DFT results

KLi₂Sb [Pmmn] by r2SCAN with spin-orbit coupling -> r²SCAN spin-splitting energy ΔE at the VBM 0.000 meV, Rashba parameter at the VBM (r2SCAN) 0.00 eV Å, spin splitting at the bottom of the conduction band with the r2SCAN meta-GGA 0.000 meV, Rashba parameter at the conduction band minimum (r2SCAN) 0.00 eV Å, valley splitting Δv of the valence band edge at the r²SCAN level 0.000 meV
Cs₃PO₂S₂ [Pnma] by r²SCAN -> net spin moment 0.00 μ_B/atom
In3SbTe2 [P-3m1] by r2SCAN+rVV10 -> heat of formation -0.31 eV/atom
FeNiCuGe [Pmmm] by r²SCAN -> V/N 11.9 Å3/atom
HgCdPb₃ [I4mm] by r²SCAN -> heat of formation 0.02 eV/atom
RbBi2F7 [Cmm2] by r²SCAN -> conduction-band density of states effective mass 0.89 m_e, lightest principal electron mass 0.57 m_e, maximum directional electron effective mass 1.16 m_e, CB to CB+1 separation ΔE at the CBM k-point 1.66 eV, DOS effective mass md* for holes 2.91 m_e, mh* along the lightest direction 1.11 m_e
Hf₂CAs [P6₃/mmc] by r2SCAN, from the Fermi surface -> average plasma frequency ωp 4.50 eV
AsTeI [P2₁/m], gap: HSE06, wavelength: 589, thickness: 500 by r2SCAN+D4 with independent particles and HSE06's gap, where absorption reaches 1 per μm -> optical absorption edge taken at α = 1 μm⁻¹ 1.38 eV
Mg(SCN)₂ [C2/m] by LDA -> calculated direct band gap 2.84 eV
CuCrF₆ [R3̄] by r2SCAN+U -> frequency of the softest optical mode at the Brillouin-zone center 170 cm⁻¹, frequency of the highest optical mode at q = 0 neglecting LO–TO splitting 534 cm⁻¹
InPS₄ [Cmcm] by HSE -> calculated direct band gap 2.27 eV; vs lab value: InPS4 (I-4): band gap 3.44 eV
NaAlSiO₄ [P1] by r2SCAN, on the structure from r2SCAN+rVV10 -> r2SCAN electronic dielectric constant ε∞ 2.25
BaHI [P4/nmm] by HSE06+D3 -> calculated band gap 3.43 eV
NaRaF3 [P4/mbm] by r2SCAN+rVV10 -> V/N 15.6 Å3/atom
BaSrZnN₂ [P4/mmm] by HSE -> calculated direct band gap 1.32 eV, calculated E_gap with SO coupling 1.19 eV
SrZn₂ [P6/mmm], wavelength: 633, thickness: 10 by GGA-PBEsol -> lowest principal plasma energy 5.31 eV, optical reflectivity at a wavelength of 633 nm 68 %, plasmonic quality factor −ε1/ε2 at 633 nm 1.59, L* 86, red–green coordinate a* -4, CIELAB b* 8